- Bi2Ni4O9 (P2_1): DFT-r2SCAN largest single-site spin moment (m_max) 1.780 Bohr magnetons
- HgCuAl2O4 (P-6m2): HSE06+D3(BJ)-ATM largest single-site spin moment (m_max) 0.319 Bohr magnetons
- Li3Cr2O5 (Cm): PBE+U largest single-site spin moment (m_max) 2.890 Bohr magnetons
- Ba3TaTi2O9 (P4/mmm), uniaxially strained by -3% along [100]: revPBE largest single-site spin moment (m_max) 0.126 Bohr magnetons
- CrNbO4 (I-4m2): LDA+U largest single-site spin moment (m_max) 2.823 Bohr magnetons
- MnGa4 (Im-3m): DFT-r2SCAN largest single-site spin moment (m_max) 1.906 Bohr magnetons; vs experimental value: ordered moment = 0.8 μB (for Mn, at 1.5 K, by neutron powder diffraction, on a polycrystal)
- HfNb2TiO8 (Cmm2): DFT-PBEsol largest single-site spin moment (m_max) 0.488 Bohr magnetons
- CrOCl (P2/c): DFT-HSE06 largest single-site spin moment (m_max) 2.890 Bohr magnetons
- SrAgFeO3 (P2/m): DFT-r2SCAN largest single-site spin moment (m_max) 2.731 Bohr magnetons
- Ni9Al2Ge (P4/mmm), biaxially strained by +1.5% in the (100) plane: DFT-PBEsol largest single-site spin moment (m_max) 0.230 Bohr magnetons, E_strain 3.498 meV per atom, average of the two in-plane principal stresses (tension taken as positive) 3.097 GPa
- Mo4Fe2B (Fd-3m): DFT-PBE largest single-site spin moment (m_max) 1.840 Bohr magnetons
- HfNbTi2O8 (Pm), under +3.6% shear between [100] and [010]: DFT-PBEsol largest single-site spin moment (m_max) 0.204 Bohr magnetons
- Cu3V2O8 (P-1): PBE+U largest single-site spin moment (m_max) 0.500 Bohr magnetons
- O3-type NaCrO2: PBE+U largest single-site spin moment (m_max) 2.970 Bohr magnetons
- Sr2TiMnO6 (P4/mmm), uniaxially strained by +1.2% along [110]: DFT-PBEsol (remark: not the ground state) largest single-site spin moment (m_max) 2.322 Bohr magnetons, E_strain 1.388 meV per atom, uniaxial stress σ (positive in tension) 3.368 GPa
- MnTi2P2O10 (Fdd2): PBE+U largest single-site spin moment (m_max) 4.690 Bohr magnetons